Simulation summary

When Heusler Ru$_{2}$TiGa is calculated with r²SCAN, the ρ$_{calc}$ is 9.54 g/cm³, the E$_{hull}$ (compound itself excluded from the hull) is -15 meV per atom, the cohesive energy per atom is 5.71 eV per atom and the DOS at E$_{F}$ is 0.79 per eV per atom.
We ran r²SCAN on Ba$_{3}$Mg$_{6}$Pt$_{2}$Cu$_{4}$ (I4/mmm, No. 139) and found that its formation energy is -0.29 eV per atom.
We ran HSE on sulvanite-type Cu$_{3}$TaSe$_{4}$ and found that its calculated bandgap is 2.48 eV. Measurements on Cu3TaSe4 (P-43m) find a band gap of 2.43 eV (powder, optical absorption).
When Li$_{2}$MnOS (Imma, No. 74) is calculated with r²SCAN, the formation energy is -1.65 eV per atom.
We ran r2SCAN+rVV10 on NaBa$_{7}$N$_{2}$ (P-6m2, No. 187) and found that its total magnetic moment per atom is 0.00 Bohr magnetons per atom.
We ran r²SCAN on Li$_{2}$AuBi (Cmcm, No. 63) and found that its formation energy is -0.46 eV per atom.
When HfGaAl (I41/amd) is calculated with r²SCAN, the mean atomic volume is 17.2 Å3/atom.
We ran r²SCAN on Na$_{3}$PSe$_{4}$ (P-42$_{1}$c, No. 114) and found that its total magnetic moment per atom is 0.00 Bohr magnetons per atom.
When MnFeS$_{2}$ (P-4m2, No. 115) is calculated with r²SCAN, the mean atomic volume is 20.1 Å3/atom.
We ran r²SCAN on Ta3Ni3BP2 (P-6) and found that its total magnetic moment per atom is 0.00 Bohr magnetons per atom.
When BaPtO3 (P63/mmc, #194) is calculated with r²SCAN, the total magnetic moment per atom is 0.00 Bohr magnetons per atom.
When ZnF$_{2}$ (Fd-3m, No. 227) is calculated with GGA-PBE, the mean atomic volume is 29.0 Å3/atom. When ZnF2 (P42/mnm) is measured, the volume is 11.56 Å³/atom (diffraction).
We ran HSE on TlAg$_{2}$PSe$_{4}$ (I-42m, No. 121) and found that its calculated bandgap is 1.44 eV.
We ran r²SCAN on LaPtP (P6$_{3}$/mmc, No. 194) (no spin) and found that its formation energy is -1.55 eV per atom.
We ran GGA-PBE on BaCuN (C2/c) and found that its formation energy is -0.36 eV per atom.
When RbInMo$_{2}$O$_{8}$ (P-3m1, No. 164) is calculated with HSE, the mean atomic volume is 19.3 Å3/atom. Measurements on it find a volume of 18.62 Å³/atom (diffraction).
We ran r²SCAN on LiMoN$_{2}$ (R3m, No. 160) and found that its ρ$_{calc}$ is 5.65 g/cm³, its E$_{hull}$ (compound itself excluded from the hull) is 41 meV per atom, its cohesive energy per atom is 4.82 eV per atom and its DOS at E$_{F}$ is 0.60 per eV per atom.
When Cs2BaOsO6 (Fm-3m) is calculated with r²SCAN, the total magnetic moment per atom is 0.00 Bohr magnetons per atom.
When BaPb2F6 (P-3m1) is calculated with PBE0, the calculated bandgap is 6.80 eV.
When BaSrBi$_{3}$ (Pnna, No. 52) is calculated with r2SCAN+rVV10, the ρ$_{calc}$ is 7.70 g/cm³, the E$_{hull}$ (compound itself excluded from the hull) is 7 meV per atom, the cohesive energy per atom is 3.26 eV per atom and the DOS at E$_{F}$ is 0.27 per eV per atom.
We ran r²SCAN on Cr$_{2}$Ir$_{3}$ (P-3m1, No. 164) and found that its formation energy is -0.16 eV per atom.
We ran r²SCAN on NaCoPt$_{2}$O$_{6}$ (R3, No. 146) and found that its total magnetic moment per atom is 0.00 Bohr magnetons per atom.
We ran r2SCAN+rVV10 on MnTi$_{2}$S$_{6}$ (P-3m1, No. 164) and found that its calculated bandgap is 0.16 eV.
We ran r²SCAN on UNpReB$_{6}$ (Pbam, No. 55) and found that its mean atomic volume is 10.8 Å3/atom.
We ran r²SCAN on inverse spinel Mg2TiO4 (Imma) and found that its ρ$_{calc}$ is 3.56 g/cm³, its E$_{hull}$ (compound itself excluded from the hull) is 26 meV per atom and its cohesive energy per atom is 5.92 eV per atom. In experiments on Mg2TiO4 (Fd-3m), the density is 3.52 g/cm³ (single crystal, synthetic octahedral crystals, specific gravity).
When AlNbCl$_{8}$ (Cmcm, No. 63) is calculated with r2SCAN+rVV10, the ρ$_{calc}$ is 2.52 g/cm³, the E$_{hull}$ (compound itself excluded from the hull) is 20 meV per atom and the cohesive energy per atom is 3.77 eV per atom.
When Zr$_{2}$FeCoSb$_{2}$ (P-4m2, No. 115) is calculated with GGA-PBE, the maximum magnetic moment on an individual atom is 1.13 μB, the saturation magnetisation μ_0M_s is 0.10 T, the absolute DOS spin polarization at E$_{F}$ is 96 % and the E(lowest non-FM order) − E(FM) is 12 meV per magnetic atom.
We ran r2SCAN+rVV10 on TlCd2AuTe3 (P63/mmc, No. 194) and found that its mean atomic volume is 32.2 Å3/atom.
When CoTa$_{4}$Te$_{4}$ (P4/m, No. 83) is calculated with r2SCAN+rVV10, the calculated bandgap is 0.00 eV.
We ran r²SCAN on KLuO$_{2}$ (R-3m, No. 166) and found that its mean atomic volume is 15.3 Å3/atom.
We ran GGA-PBE on Hf$_{2}$O$_{2}$SeS (P2$_{1}$, No. 4) and found that its formation energy is -2.42 eV per atom.
When La$_{5}$AgTi$_{2}$O$_{7}$S$_{5}$ (Pnma, No. 62) is calculated with r²SCAN, the mean atomic volume is 17.9 Å3/atom. As measured, it has a volume of 17.91 Å³/atom (diffraction).